{"formula": "Lu4B2O9", "sg": "P1", "xc": "PBE0", "computed smallest valence-to-conduction band separation at the same k-point [eV]": 6.94, "density [g/cm³]": 7.92, "formation energy with respect to competing phases [meV atom⁻¹]": 53}
{"formula": "LuOF", "sg": "R-3m", "xc": "hybrid DFT (HSE06)", "computed smallest valence-to-conduction band separation at the same k-point [eV]": 6.94}
{"formula": "rock salt SnTe", "sg": "Fm-3m", "xc": "DFT-PBE", "computed smallest valence-to-conduction band separation at the same k-point [eV]": 0.05, "experimental value": "band gap 0.18 eV (rock salt)"}
{"formula": "actinium iridium iodide (Ac6IrI10)", "sg": "P-1", "xc": "hybrid DFT (HSE06)", "computed smallest valence-to-conduction band separation at the same k-point [eV]": 0.45}
{"formula": "beryllium manganese chloride (BeMnCl4)", "sg": "Cmcm", "xc": "r2SCAN+rVV10", "computed smallest valence-to-conduction band separation at the same k-point [eV]": 3.45}
{"formula": "Hf3GeO8", "sg": "P2/c", "xc": "hybrid DFT (HSE06)", "computed smallest valence-to-conduction band separation at the same k-point [eV]": 6.11, "computed band gap with SOC [eV]": 6.04, "density [g/cm³]": 8.99, "formation energy with respect to competing phases [meV atom⁻¹]": 47}
{"formula": "lithium bismuth selenide (LiBiSe2)", "sg": "R-3m", "xc": "hybrid DFT (HSE06)", "computed smallest valence-to-conduction band separation at the same k-point [eV]": 1.54}
{"formula": "NaAlF4", "sg": "P2/c", "xc": "DFT (r2SCAN)", "computed smallest valence-to-conduction band separation at the same k-point [eV]": 8.15}
{"formula": "LiTiMnH6", "sg": "F-43m", "xc": "DFT-PBEsol", "computed smallest valence-to-conduction band separation at the same k-point [eV]": 1.67}
{"formula": "RhPS", "sg": "Pmn2_1", "xc": "hybrid DFT (HSE06)", "computed smallest valence-to-conduction band separation at the same k-point [eV]": 2.40}
{"formula": "TlCdO2Cl", "sg": "C2/m", "xc": "hybrid DFT (HSE06)", "computed smallest valence-to-conduction band separation at the same k-point [eV]": 2.23, "density [g/cm³]": 7.04, "formation energy with respect to competing phases [meV atom⁻¹]": 14}
{"formula": "rubidium strontium copper carbide (RbSrCuC4)", "sg": "Pmm2", "xc": "hybrid DFT (HSE06)", "computed smallest valence-to-conduction band separation at the same k-point [eV]": 2.32, "density [g/cm³]": 3.42}
{"formula": "Li2SiF6", "sg": "P2_12_12", "xc": "hybrid DFT (HSE06)", "computed smallest valence-to-conduction band separation at the same k-point [eV]": 11.03}
{"formula": "LaOSe", "sg": "Cmce", "xc": "r2SCAN+rVV10", "computed smallest valence-to-conduction band separation at the same k-point [eV]": 1.73}
{"formula": "barium nickel phosphide (BaNiP2)", "sg": "Cmcm", "xc": "hybrid DFT (HSE06)", "computed smallest valence-to-conduction band separation at the same k-point [eV]": 0.67}
{"formula": "rubidium telluride (Rb2Te)", "sg": "P6_3/mmc", "xc": "hybrid DFT (HSE06)", "computed smallest valence-to-conduction band separation at the same k-point [eV]": 2.27}
{"formula": "defect chalcopyrite In2HgSe4", "xc": "DFT (r2SCAN)", "computed smallest valence-to-conduction band separation at the same k-point [eV]": 1.05, "experimental value": "band gap 1.45 eV"}
{"formula": "calcium lead oxide (Ca2PbO4)", "sg": "Pbam", "xc": "hybrid DFT (HSE06)", "computed smallest valence-to-conduction band separation at the same k-point [eV]": 3.06, "computed band gap with SOC [eV]": 2.77, "experimental value": "optical gap 2.94 eV (from a Tauc plot, at an unstated temperature, by diffuse reflectance, on a powder)"}
{"formula": "lutetium cadmium niobium oxide (LuCd2NbO6)", "sg": "P2_1/c", "xc": "hybrid DFT (HSE06)", "computed smallest valence-to-conduction band separation at the same k-point [eV]": 4.17, "density [g/cm³]": 7.79, "formation energy with respect to competing phases [meV atom⁻¹]": 42}
{"formula": "strontium gallium tantalum oxide (Sr2GaTaO6)", "sg": "I4/m", "xc": "r2SCAN+rVV10", "computed smallest valence-to-conduction band separation at the same k-point [eV]": 4.63}
{"formula": "Rb2MgHfS4", "sg": "C2", "xc": "HSEsol", "computed smallest valence-to-conduction band separation at the same k-point [eV]": 4.06, "density [g/cm³]": 3.34, "formation energy with respect to competing phases [meV atom⁻¹]": 109}
{"formula": "β-HfNBr", "sg": "R-3m", "xc": "HSEsol", "computed smallest valence-to-conduction band separation at the same k-point [eV]": 3.42, "density [g/cm³]": 8.02}
{"formula": "YSb3Se6", "sg": "R3m", "xc": "hybrid DFT (HSE06)", "computed smallest valence-to-conduction band separation at the same k-point [eV]": 0.72}
{"formula": "sodium gold arsenide (Na2AuAs)", "sg": "Cmcm", "xc": "hybrid DFT (HSE06)", "computed smallest valence-to-conduction band separation at the same k-point [eV]": 0.81}